[PBEsol] Ge1 Ti1 Zr1 (I4/mmm): mean atomic volume = 17.6 A^3/atom
[r2SCAN] Nb5Te4 (I4/m): mean atomic volume = 22.2 A^3/atom; vs observed: volume = 21.63 Å³/atom (diffraction)
[MACE-MPA-0 (machine-learned potential)] Co3 Fe5 Pd2 (C2/m): mean atomic volume = 12.6 A^3/atom
[r²SCAN+rVV10] O3 Pb1 Zr1 (P21/c): mean atomic volume = 14.8 A^3/atom; vs observed: O3 Pb1 Zr1 (Pbam): volume = 14.27 Å³/atom (100 K, diffraction)
[PBEsol] Bi1 O4 Sc1 (P2/c): mean atomic volume = 12.6 A^3/atom
[PBEsol] Nb2 O8 Ti1 V1 (Cmmm): mean atomic volume = 10.9 A^3/atom
[PBEsol] Hf1 La1 O6 Sb1 (P312): mean atomic volume = 14.2 A^3/atom
[MS1] Ti2CoIrAs2 (P-4m2): mean atomic volume = 15.7 A^3/atom
[PBEsol] Nb10FeCo (I4/mmm): mean atomic volume = 16.2 A^3/atom
[r2SCAN] Ba8Ir4Cu3Au (R3m): mean atomic volume = 36.3 A^3/atom
[PET-OMat-S (machine-learned potential)] B4 Ta1 V1 (P6/mmm): mean atomic volume = 8.5 A^3/atom
[PBEsol] Cu1 Ge1 Ti1 (Pnma): mean atomic volume = 14.1 A^3/atom